When CaSnTeO6 (space group P312) is calculated with r²SCAN+rVV10, the volume per atom is 13.3 Å³ per atom.

We ran r2SCAN on trigonal Al1 Zn2 (space group P-3m1, trigonal) and found that its volume per atom is 14.9 Å³ per atom.

When Mg6GaO8 (space group Fm-3m) is calculated with r2SCAN, the volume per atom is 9.8 Å³ per atom.

When rhombohedral F3 Sn1 (space group R-3, rhombohedral) is calculated with r2SCAN, the volume per atom is 17.0 Å³ per atom.

Measurements on I3 Y1 (R-3) find a volume of 42.23 Å³/atom (293 K, diffraction). We ran r²SCAN+rVV10 on rhombohedral I3 Y1 (space group R-3, rhombohedral) (nonmagnetic calculation) and found that its volume per atom is 42.2 Å³ per atom.

When monoclinic Bi2 O12 Pb1 Si3 Sr2 (space group P2_1/m, monoclinic) is calculated with r2SCAN, the volume per atom is 14.5 Å³ per atom.

When orthorhombic Nb2 O7 Si1 Sr2 (space group Pca2_1, orthorhombic) is calculated with r2SCAN, the volume per atom is 13.5 Å³ per atom.

We ran r2SCAN on BaSc3Ru2Ge (space group P4/nmm) and found that its volume per atom is 21.8 Å³ per atom.

We ran r2SCAN on orthorhombic Ni3 S2 Se4 (space group Pnnm, orthorhombic) and found that its volume per atom is 17.7 Å³ per atom.

We ran r²SCAN+rVV10 on CsAgHfTe3 (space group P21/m) and found that its volume per atom is 33.8 Å³ per atom.

We ran r2SCAN on orthorhombic Al2 Be1 Ge1 O6 (space group Pnma, orthorhombic) and found that its volume per atom is 8.5 Å³ per atom.

We ran r²SCAN+rVV10 on orthorhombic Al1 As2 Cd1 Na1 (space group Cmc2_1, orthorhombic) and found that its volume per atom is 23.7 Å³ per atom.

When orthorhombic In1 Te1 Th2 (space group Cmcm, orthorhombic) is calculated with r²SCAN+rVV10, the volume per atom is 30.6 Å³ per atom.

We ran r2SCAN on tetragonal Pd5 Si2 Y2 (space group P4/mmm, tetragonal) and found that its volume per atom is 17.1 Å³ per atom.

When Zr19N20 (space group I4/m) is calculated with r2SCAN, the volume per atom is 12.3 Å³ per atom.

We ran r2SCAN on Ca2Sc3Ge3 (space group P63/mcm) and found that its volume per atom is 22.9 Å³ per atom.